| crystal | symmetry | system | method | cell volume per atom [Å^3/atom] | observed |
|---|---|---|---|---|---|
| NbWRhAl | P4mm | - | PET-OMat-S (machine-learned potential) | 16 | - |
| Cs2RbBiCl6 | Fm-3m | - | DFT (PBEsol) | 38 | - |
| cesium hexachlorogermanate (Cs2GeCl6) | Fm-3m | - | DFT (LDA) | 27 | volume 29.56 Å³/atom (diffraction) |
| ordered Sn0.25Si0.75 | P-4m2 | +1.5% biaxial strain in the (001) plane | optB88-vdW | 25 | - |